Computed values

[DFT-PBE] lutetium silver sulfide (LuAgS₂) (I4₁/amd, No. 141), +1.6% isotropic strain within the (100) plane: harmonic average of the effective mass of holes over crystal directions = 0.541 m_e
[MEAM (force field)] intermetallic MnFeCo₂ (P2/m, No. 10), +3% axial strain in the [100] direction: volume per atom = 11.6 A^3/atom
[SevenNet-l3i5 (machine-learned potential)] chromium nitride (CrN) (I4/mmm, No. 139), +1% axial strain in the [001] direction: volume per atom = 9.0 A^3/atom [experiment: unstrained CrN (Fm-3m): volume 8.92 Å³/atom (diffraction)]
[DFT-r2SCAN] Ti2Ag (I4/mmm), -1% biaxial strain in the (001) plane: volume per atom = 17.0 A^3/atom
[PET-OMAD-S (machine-learned potential)] AlB2-type CaSi₂: E_form = -0.40 eV atom⁻¹ [experiment: CaSi2 (R-3m): formation enthalpy -151.04 kJ/mol]
[DFT-r2SCAN] eta-Cu₂In: density of electronic states g(E) within roughly 0.2 eV on either side of the Fermi level = 0.185 states/eV per atom
[CHGNet 0.3.0 (machine-learned potential)] H₂TeO₃ (P1, No. 1), pressurized to 10 GPa (remark: doubtful: it relaxed to a cell whose proportions differ from the given one's by over 8%): volume per atom = 8.8 A^3/atom
[DFT-r2SCAN] KInF4 (I-4m2) (remark: doubtful): harmonic average of the effective mass of holes over crystal directions = 4.493 m_e
[DFT-PBEsol] lanthanum antimonide (LaSb₂) (Cmce, No. 64), +1.2% isotropic strain within the (001) plane: lattice parameter a = 6.399 angstrom, lattice parameter b = 6.280 angstrom, lattice constant c = 17.75 angstrom, volumetric mass density = 7.121 g/cm3, average nearest-neighbor distance = 3.072 angstrom, shortest bond length from Sb to its first coordination sphere = 2.867 angstrom [experiment: LaSb2 (Cmce): a = 6.32, b = 6.17, c = 18.57 Å (powder, 300 K, X-ray diffraction, on the paper's own axes)]
[DFT (LDA)] magnesium tin oxide (MgSnO₃) (Pm-3m, No. 221): E_form = -1.74 eV atom⁻¹
[DFT-PBE] lutetium tantalum oxide (LuTaO₄) (P2/c, No. 13), +1.5% axial strain in the [100] direction: total energy per atom referenced to zero strain = 1.416 meV per atom, σ (uniaxial, tension positive) = 2.475 GPa
[optB88-vdW] Ga₂CO (P3m1, No. 156): volume per atom = 13.0 A^3/atom
[DFT-PBE] β-Pt₂Si, pressurized to 5 GPa: density of electronic states g(E) within roughly 0.2 eV on either side of the Fermi level = 0.212 states/eV per atom
[DFT-PBE] GeCd₃Zn₂O₆ (P3m1, No. 156): volume per atom = 15.0 A^3/atom
[DFT-PBE] intermetallic NiAu₂InSn (P3m1, No. 156), pressurized to 3 GPa: volumetric change = -3.506 %
[rSCAN] ordered AlSb₀.₅As₀.₅ (P-4m2, No. 115): harmonic average of the effective mass of holes over crystal directions = 0.209 m_e
[vdW-DF2] O1-NiO₂: calculated Eg^dir = 0.849 eV
[DFT-r2SCAN] barium phosphide (Ba₃P₄) (Fdd2, No. 43), in the unit cell of Sr₃P₄: electron band mass = 0.39 m_e
[Stillinger-Weber (force field)] Cd₄Hg₂SeS₅ (P3m1, No. 156): bulk modulus B = 62 GPa
[rev-vdW-DF2] FeNbSe4 (P2/m), at 3 GPa: density of electronic states g(E) within roughly 0.2 eV on either side of the Fermi level = 0.571 states/eV per atom, spin polarization ratio near the Fermi energy = -33.18 %, largest single-site spin moment (m_max) = 0.697 μ_B
[PBE+U] Li₃Co₄SbO₈ (C2/m, No. 12): net magnetization = 0.00 Bohr magnetons per atom
[DFT-r2SCAN] ordered Hf₀.₂₅Zr₀.₂₅Ti₀.₅O₂ (P2, No. 3): electron band mass = 2.40 m_e
[DFT-PBEsol] intermetallic LiPdGa₂ (Fm-3m, No. 225), pressurized to 15 GPa: volume per atom = 12.6 A^3/atom [experiment: LiPdGa2 (Fm-3m) at ambient pressure: volume 13.87 Å³/atom (diffraction)]
[DFT-PBE] intermetallic MoRe (P3m1, No. 156), pressurized to 8 GPa: volumetric change = -2.659 %